Compound, Space group, System, measured, Theory, Remark, Result
Ni2SiO4, Fd-3m, -1.5% biaxial strain in the (111) plane, "unstrained Ni2SiO4 (Pnma): ordered moment = 2.03 μB (for Ni, 2 K, neutron powder diffraction)", PBEsol+SOC, -, largest local spin magnetic moment μ_spin 1.557 μB; largest magnitude of the atomic orbital moment μ_L 0.148 μB
Ca2STe, P4/mmm, -, -, r²SCAN, without LO-TO splitting, maximum zone-center phonon frequency (no LO-TO splitting) 239 cm-1
TlGaS2, "I4/mcm, No. 140", -, -, HSE06, -, lowest Γ-point phonon frequency excluding acoustic modes (imaginary reported as negative) -67.84 cm-1
NbW2, "Cmme, No. 67", -, -, HSE06, doubtful: it includes the strain energy of another functional's geometry, ΔH_f 0.0 eV per atom
BaAl2Si2O8, "P-3, No. 147", -, BaAl2Si2O8 (phase not stated): formation enthalpy = -4222.1 kJ/mol (298 K), LDA, -, ΔH_f -3.4 eV per atom
Ni3Zn3Ga, "R-3m, No. 166", -, -, PBEsol, -, bulk modulus B 147 GPa
SrSnPbTe3, "Imm2, No. 44", at the lattice parameters of CaSnPbTe3, -, PBEsol, without LO-TO splitting, maximum zone-center phonon frequency (no LO-TO splitting) 164 cm-1
Hf3SnO8, P2, -, -, PBEsol, -, max. Γ phonon freq. (computed cell) 756.5 cm-1; energy relative to the composition-weighted average of SnO2 and HfO2 in their Pbcn forms 9.443 meV per atom
BaCaBO3F, "P-6, No. 174", -, -, MS1, -, electron effective mass 0.54 mₑ
Sr2SnO3F2, "P4/nmm, No. 129", -, -, r²SCAN, -, "lowest Γ-point phonon frequency excluding acoustic modes (imaginary reported as negative) 34.06 cm-1; relative permittivity ε_r (electronic contribution, averaged over directions) 3.064; static refractive index n(0) averaged over directions 1.750; birefringence Δn (n_e − n_o) -0.060"
bromellite (BeO), -, uniaxial [1-100] strain of +2.4%, unstrained BeO (P63mc): band gap = 10.6 eV, revM11, -, computed band-gap energy 15.5 eV
CsRbH4N2, "Pm, No. 6", (001)-plane biaxial strain: -3%, -, r²SCAN, -, ΔE vs. the undeformed cell 2.575 meV per atom; mean biaxial stress (tension positive) -0.860 GPa